| crystal | space group | case | functional | remark | result | experimental value |
|---|---|---|---|---|---|---|
| Ti₂NiB₂ | Cmcm | - | DFT (PBE) | - | average volume per atom 11 A^3/atom | - |
| Al₄HfZrC₅ | R3m | (0001) biaxial strain, ε = -0.8% | DFT (PBE) | - | unit-cell edge length a 3.314 Å; c-axis length 41.20 Å; density 5.564 g/cm^3; mean nearest-neighbour (NN) spacing 2.083 Å; shortest Al–neighbor distance in the first coordination shell 1.942 Å; largest Al–ligand distance in the first coordination shell 2.203 Å | - |
| MnO2 | P42nm | +1.5% biaxial strain in the (001) plane | r2SCAN meta-GGA | - | average volume per atom 9 A^3/atom | unstrained MnO2 (P42/mnm): volume = 9.26 Å³/atom (diffraction) |
| SrSn2Si2 | P-3m1 | - | DFT (PBEsol) | - | density 4.873 g/cm^3; mean nearest-neighbour (NN) spacing 2.783 Å; unit-cell edge length a 4.703 Å; c-axis length 6.781 Å; mean Sn-site bond distance (CN = 4) 2.749 Å | - |
| Se (elemental selenium) | Pm3̄m | (001) biaxial strain, ε = +1.2% | r2SCAN+D3(BJ) | - | mean density of states in a window of roughly ±0.2 eV centred on E_F 0.468 states/eV per atom; Fermi-surface average of v_F 16.29 10⁵ m/s; mean in-plane stress σ_∥ (positive = tensile) 2.116 GPa | - |
| Mn₂IrPd | C2/m | (001) biaxial strain, ε = +2% | DFT (PBEsol) | - | unit-cell edge length a 8.761 Å; cell length b 2.816 Å; c-axis length 4.564 Å; density 12.34 g/cm^3; mean nearest-neighbour (NN) spacing 2.631 Å; shortest Ir–neighbor distance in the first coordination shell 2.615 Å | - |
| ordered Zn₀.₅Hg₀.₅Se₀.₇₅Te₀.₂₅ | Pm | uniaxial [100] strain of +1.2% | DFT (PBEsol) | - | calculated electronic band gap 0.0 eV | - |
| ordered MoSe₁.₅Te₀.₅ | P3m1 | uniaxial ε_[112̄0] = +2.4%, ε_⊥ = 0 | PBE+D3(BJ) | - | mean nearest-neighbour (NN) spacing 2.561 Å; shortest Mo–neighbor distance in the first coordination shell 2.528 Å; largest Mo–ligand distance in the first coordination shell 2.713 Å | - |
| ordered Ta₀.₂₅Nb₀.₇₅Se₂ | P2/m | uniaxial [100] strain of +0.75% | DFT (PBEsol) | - | average volume per atom 21 A^3/atom | - |
| ordered W₀.₂₅Mo₀.₇₅Te₂ | Pmm2 | uniaxial [001] strain of -1% | rev-vdW-DF2 | - | unit-cell edge length a 3.543 Å; cell length b 14.10 Å; c-axis length 6.063 Å; density 8.184 g/cm^3; mean nearest-neighbour (NN) spacing 2.725 Å; shortest Te–neighbor distance in the first coordination shell 2.724 Å | - |
| AlB₃As₄ | Imm2 | - | PET-MAD-S 1.6 (machine-learned potential) | doubtful: it includes the strain energy of another functional's geometry | formation energy per atom 0.4 eV atom⁻¹ | - |
| MgAgZn₂ | Fm3̄m | at p = 12 GPa | DFT (PBEsol) | - | mean density of states in a window of roughly ±0.2 eV centred on E_F 0.201 states/eV per atom; Fermi-surface average of v_F 13.16 10⁵ m/s | - |
| cubic caesium lead iodide | - | at p = 1 GPa | PBE+D3(BJ) | - | average volume per atom 48 A^3/atom | CsPbI3 (Pnma) at ambient pressure: volume = 44.39 Å³/atom (293 K, diffraction) |
| laitakarite (Bi₄Se₃) | - | (0001) biaxial strain, ε = +0.8% | GFN1-xTB (tight binding) | - | strain energy E_s 0.745 meV per atom; mean in-plane stress σ_∥ (positive = tensile) 0.556 GPa | - |
| WC-type molybdenum mononitride | P6̄m2 | +3% equibiaxial strain in (0001), other strain components zero | PET-OMat-S (machine-learned potential) | - | strain energy E_s 37.60 meV per atom; mean in-plane stress σ_∥ (positive = tensile) 18.63 GPa | - |
| MnZnS₂ | Cm | (010) biaxial strain, ε = +1% | DFT (PBEsol) | - | magnetization M 0.0 μB per atom | - |
| L10 NiZn | P4/mmm | - | DFT (PBE) | - | unit-cell edge length a 2.715 Å; c-axis length 3.283 Å; density 8.515 g/cm^3; mean nearest-neighbour (NN) spacing 2.526 Å; shortest Zn–neighbor distance in the first coordination shell 2.526 Å; largest Zn–ligand distance in the first coordination shell 2.715 Å | a = 2.747, c = 3.178 Å (tetragonally distorted CsCl type) |
| ordered BaZr₀.₅Ti₀.₅O₃ | P4/mmm | uniaxial [110] strain of +1% | DFT (PBE) | - | unit-cell edge length a 4.169 Å; c-axis length 8.216 Å; density 5.928 g/cm^3; mean nearest-neighbour (NN) spacing 2.203 Å; shortest Ba–neighbor distance in the first coordination shell 2.866 Å; largest Ba–ligand distance in the first coordination shell 2.988 Å | - |
| Mn2Fe2PdNi3 | Pmmm | +1.5% uniaxial strain along [010], other dimensions held | AM05 | - | mean density of states in a window of roughly ±0.2 eV centred on E_F 1.074 states/eV per atom; spin polarization near E_F -52.18 %; largest local spin magnetic moment μ_spin 3.286 μB | - |
| HgCoO₂ | R3m | - | DFT (PBEsol) | not the ground state | average volume per atom 14 A^3/atom | - |
| ordered Ga₀.₅Al₀.₅N | C2/m | using the ScAlN₂ cell parameters | DFT (PBEsol) | without LO-TO splitting | highest phonon wavenumber at q = 0 (without LO–TO splitting) 626 1/cm | - |
| Ga3AsSb2 | P3m1 | - | BLYP+D3 | - | calculated electronic band gap 0.0 eV | - |
| TiWB₃ | Cmcm | - | WC | - | mean density of states in a window of roughly ±0.2 eV centred on E_F 0.373 states/eV per atom | - |
| YIn4N5 | I4/m | - | HSE06 hybrid DFT | - | calculated electronic band gap 1.4 eV | - |
| Si2GeSn | R3m | +1.6% uniaxial strain along [1-100] | GFN1-xTB (tight binding) | - | softest optical mode frequency at q = 0 (negative if unstable) 41.38 1/cm | - |
| GaAlBAs₃ | P3m1 | (0001) biaxial strain, ε = +1.6% | DFT (PBE) | - | unit-cell edge length a 3.901 Å; c-axis length 9.496 Å; density 4.409 g/cm^3; mean nearest-neighbour (NN) spacing 2.301 Å; shortest Al–neighbor distance in the first coordination shell 2.430 Å; largest Al–ligand distance in the first coordination shell 2.463 Å | - |
| HfCr₈B₁₂ | Immm | - | DFT (PBE) | - | unit-cell edge length a 2.974 Å; cell length b 3.000 Å; c-axis length 39.44 Å | - |
| FeB-type titanium monosilicide | Pnma | [100], [010] shear strain component = +3.6% | r2SCAN meta-GGA | - | mean density of states in a window of roughly ±0.2 eV centred on E_F 0.281 states/eV per atom | - |
| ordered FeTa₂S₂.₅Se₂.₅ | Cm | spin-restricted | r2SCAN+rVV10 | - | mean density of states in a window of roughly ±0.4 eV centred on E_F 0.376 states/eV per atom | - |
| Zn2Al5 | C2/m | +3% biaxial strain in the (001) plane | DFT-LDA | - | mean density of states in a window of roughly ±0.2 eV centred on E_F 0.375 states/eV per atom | - |
| TiRuNiSi₂ | I4̄m2 | - | DFT (PBEsol) | - | mean density of states in a window of roughly ±0.2 eV centred on E_F 0.603 states/eV per atom | - |
| ordered Hg₀.₅Zn₀.₅O | Cmmm | uniaxial [100] strain of +2.4% | MACE-MPA-0 (machine-learned potential) | - | average volume per atom 16 A^3/atom | - |